Calculated properties

When Ba2ZrHfO6 (space group P4/mmm) (started as P4mm) is calculated with HSE06@PBE, the calculated E_g (direct) is 5.181 eV.
We ran B3PW91 on ordered Si0.5Ge0.5 (space group P3m1) (+3.6% biaxial strain in the (0001) plane, other dimensions held) and found that its calculated E_g (direct) is 1.201 eV.
In the lab, GeO2 (rutile, P42/mnm) shows a band gap of 4.68 eV (10 K, optical absorption). When alpha-PbO2-type GeO2 (space group Pbcn) is calculated with vdW-DF, the calculated E_g (direct) is 0.770 eV.
When Cl3 K2 Na1 (space group P-3m1) is calculated with HSE06@PBE, the calculated E_g (direct) is 6.444 eV.